Within rVV10, NpSb (space group P4/mmm) is found to have a net magnetization of 2.23 μ_B/atom.
Ti2MnCdC (space group I4/mmm, #139) (at the lattice parameters of Sc2MnCdC) was studied in GAM, where its net magnetization equals 0.00 μ_B/atom.
Y2Mn3FeSi4 (space group P-4m2) (+4.5% shear strain between [001] and [110]) was studied in r²SCAN, where its net magnetization equals 0.76 μ_B/atom.
CrCo2CuN (space group P4/mmm, #123) (at the lattice parameters of CrCo2PdN) was studied in BEEF-vdW, where its net magnetization equals 0.90 μ_B/atom.
Within PBEsol, Cr5Ir (space group P4/mmm) (at 2 GPa) (remark: doubtful) is found to have a net magnetization of 0.10 μ_B/atom.
Cr2SnC (space group R3m, #160) was studied in r2SCAN+rVV10, where its net magnetization equals 1.19 μ_B/atom.
fergusonite GdNbO4 was studied in PBEsol+U+SOC, where its net magnetization equals 1.16 μ_B/atom.
Within PBEsol+U, Cu2NiO2 (space group C2/c, #15) (two-up, two-down spin sequence) is found to have a net magnetization of 0.00 μ_B/atom.
Within optB86b-vdW, V2Sn2S7Se (space group P3m1, #156) is found to have a net magnetization of 0.17 μ_B/atom.
Within v2-sregTM, CsMnNiCl6 (space group P312, #149) is found to have a net magnetization of 0.67 μ_B/atom.
Cd2Mn2SSe3 (space group P1, #1) was studied in TPSS, where its net magnetization equals 0.00 μ_B/atom.
Within PBEsol, Mn6GaGe (space group P4/mmm, #123) (remark: not the ground state) is found to have a net magnetization of 1.18 μ_B/atom.
Within PBEsol, Ag2CrS2F (space group P-3m1, #164) (ferromagnetic alignment) is found to have a net magnetization of 0.50 μ_B/atom.
Within rVV10+U, GdPd2Al3 (space group P6/mmm, #191) is found to have a net magnetization of 1.20 μ_B/atom.
NaLi4CrO4 (space group Pmmn, #59) was studied in r²SCAN, where its net magnetization equals 0.30 μ_B/atom.
Within LDA, MnAgIn2Te4 (space group I-42m, #121) is found to have a net magnetization of 0.51 μ_B/atom.
Within WC, VPd3 (space group Pm-3m, #221) (ε_[001] = +1.5%, uniaxial) is found to have a net magnetization of 0.32 μ_B/atom.
Mn2CoIn (space group F-43m, #216) was studied in LDA (remark: doubtful), where its net magnetization equals 0.48 μ_B/atom. Experimentally, it has a saturation moment per atom of 0.475 μB (polycrystal, 5 K, SQUID).
Within LDA, HfFe2In (space group P4/mmm) (on the lattice of TiFe2In) is found to have a net magnetization of 0.15 μ_B/atom.
Within r²SCAN, UFeAl (space group P-62m) (remark: doubtful) is found to have a net magnetization of 0.21 μ_B/atom.
MnCoTiSi2 (space group I-4m2, #119) was studied in r²SCAN, where its net magnetization equals 0.88 μ_B/atom.
Within HSE06, InCr4NiSe8 (space group F-43m, #216) (ε = +2.25% along [001], all other strain components zero) is found to have a net magnetization of 0.93 μ_B/atom.
FeCo2Rh (space group I-4m2) (on the lattice of FeIr2Rh) was studied in HISS, where its net magnetization equals 2.04 μ_B/atom.
NiAlCl6 (space group C2/m, #12) (biaxially strained by +3% in the (100) plane) was studied in HSE06, where its net magnetization equals 0.12 μ_B/atom.